{"compound": "Sn2HfSiO6", "space_group": "R3", "method": "LDA", "remark": "doubtful: it includes the strain energy of another functional's geometry", "formation energy from the elements [eV atom⁻¹]": -2.66}
{"compound": "monoclinic ScAg3P2O8", "space_group": "C2/m, no. 12", "method": "rMS-RPBEl", "formation energy from the elements [eV atom⁻¹]": -1.73}
{"compound": "monoclinic Ir2SnPb7", "space_group": "Cm, no. 8", "method": "PET-MAD-S 1.6 (machine-learned potential)", "formation energy from the elements [eV atom⁻¹]": 0.00}
{"compound": "MgCdHg8S8Se2", "space_group": "C2", "method": "r²SCAN", "formation energy from the elements [eV atom⁻¹]": -0.40}
{"compound": "triclinic Fe3RuGa2", "space_group": "P1, no. 1", "method": "PET-OMat-S (machine-learned potential)", "formation energy from the elements [eV atom⁻¹]": -0.08}
{"compound": "orthorhombic RuPt3Cu2Al2", "space_group": "Fmmm, no. 69", "method": "PBEsol", "formation energy from the elements [eV atom⁻¹]": -0.53}
{"compound": "orthorhombic Cs2AlH3F2", "space_group": "Amm2, no. 38", "method": "SevenNet-l3i5 (machine-learned potential)", "formation energy from the elements [eV atom⁻¹]": -1.41}
{"compound": "hexagonal GeO2", "method": "MACE-MPA-0 (machine-learned potential)", "formation energy from the elements [eV atom⁻¹]": -1.79, "expt.": "formation enthalpy -554.6 kJ/mol (at 298 K, by fluorine reaction calorimetry)"}
{"compound": "hexagonal ZrTiGe", "space_group": "P-62m, no. 189", "method": "OFR2", "remark": "doubtful: it includes the strain energy of another functional's geometry", "formation energy from the elements [eV atom⁻¹]": -0.55}
{"compound": "rhombohedral ZrS2", "space_group": "R-3m, no. 166", "system": "sheet, layer number N = 1", "method": "LDA", "formation energy from the elements [eV atom⁻¹]": -1.66}
{"compound": "tetragonal ZnAl2SiAs4", "space_group": "I-42m, no. 121", "method": "SevenNet-0+D3(BJ) (machine-learned potential)", "formation energy from the elements [eV atom⁻¹]": -0.29}
{"compound": "orthorhombic ordered RbO2I0.75Cl0.25", "space_group": "Imm2, no. 44", "method": "MACE-MPA-0 (machine-learned potential)", "formation energy from the elements [eV atom⁻¹]": -0.96}
{"compound": "LaPdCuSn2", "space_group": "P4/nmm", "method": "r²SCAN+rVV10", "formation energy from the elements [eV atom⁻¹]": -0.71}
{"compound": "orthorhombic Ta2NbRu3GeSi2", "space_group": "Amm2, no. 38", "method": "optB88-vdW", "remark": "doubtful: it includes the strain energy of another functional's geometry", "formation energy from the elements [eV atom⁻¹]": -0.46}
{"compound": "rhombohedral ordered Cs0.5RbKLi0.5Bi", "space_group": "R-3m, no. 166", "method": "HSE06", "formation energy from the elements [eV atom⁻¹]": -0.45}
{"compound": "W2Si3C5", "space_group": "Imm2", "method": "PBEsol", "formation energy from the elements [eV atom⁻¹]": 0.35}
{"compound": "triclinic Ag3Ga2AlSeS5", "space_group": "P1, no. 1", "method": "PBEsol", "formation energy from the elements [eV atom⁻¹]": -0.57}
{"compound": "ScTiIr", "space_group": "P-62m", "method": "PBEsol", "formation energy from the elements [eV atom⁻¹]": -0.71}
{"compound": "orthorhombic Ti2NbAl3", "space_group": "Cmmm, no. 65", "method": "r²SCAN", "formation energy from the elements [eV atom⁻¹]": -0.44}
{"compound": "monoclinic Sn3Ge3S4Te2", "space_group": "Cm, no. 8", "method": "r²SCAN", "remark": "doubtful: it includes the strain energy of another functional's geometry", "formation energy from the elements [eV atom⁻¹]": -0.21}
{"compound": "orthorhombic GdSI", "space_group": "Pmmn, no. 59", "system": "sheet, layer number N = 1", "method": "r²SCAN+D3(BJ)", "remark": "doubtful: it includes the strain energy of another functional's geometry", "formation energy from the elements [eV atom⁻¹]": -2.15}
{"compound": "tetragonal ordered Hf0.5Zr0.5Pd6In", "space_group": "I4/mmm, no. 139", "method": "PET-OMat-S (machine-learned potential)", "formation energy from the elements [eV atom⁻¹]": -0.69}
{"compound": "tetragonal BaCu2InSe4", "space_group": "I-42m, no. 121", "method": "HSE06", "remark": "doubtful: it includes the strain energy of another functional's geometry", "formation energy from the elements [eV atom⁻¹]": -0.85}
{"compound": "hexagonal HfScNbB6", "space_group": "P-6m2, no. 187", "method": "PBEsol", "formation energy from the elements [eV atom⁻¹]": -1.01}
{"compound": "La2AgAs2S", "space_group": "C2/m", "method": "PBEsol+D3(BJ)", "remark": "doubtful: it includes the strain energy of another functional's geometry", "formation energy from the elements [eV atom⁻¹]": -1.28}
{"compound": "KAgReBr3Cl3", "space_group": "P1", "method": "TM", "remark": "doubtful: it includes the strain energy of another functional's geometry", "formation energy from the elements [eV atom⁻¹]": -0.85}
{"compound": "K2CdCl4", "space_group": "C2/m", "method": "r²SCAN", "formation energy from the elements [eV atom⁻¹]": -1.88}
{"compound": "tetragonal Ag8Sb", "space_group": "I4/mmm, no. 139", "method": "r²SCAN+SOC", "remark": "doubtful: it includes the strain energy of another functional's geometry", "formation energy from the elements [eV atom⁻¹]": 0.03}
{"compound": "monoclinic Ta2W2C3Si", "space_group": "C2/m, no. 12", "method": "LDA", "remark": "doubtful: it includes the strain energy of another functional's geometry", "formation energy from the elements [eV atom⁻¹]": -0.06}
{"compound": "Y4P3Bi", "space_group": "Pm-3m", "method": "r²SCAN", "formation energy from the elements [eV atom⁻¹]": -1.57}
{"compound": "triclinic ordered MoSe1.5Te0.5", "space_group": "P-1, no. 2", "method": "HSE06+D3(BJ)", "formation energy from the elements [eV atom⁻¹]": -0.55}
{"compound": "orthorhombic Mn2CoB2", "space_group": "Cmmm, no. 65", "method": "HSE06", "remark": "doubtful: it includes the strain energy of another functional's geometry", "formation energy from the elements [eV atom⁻¹]": -0.11}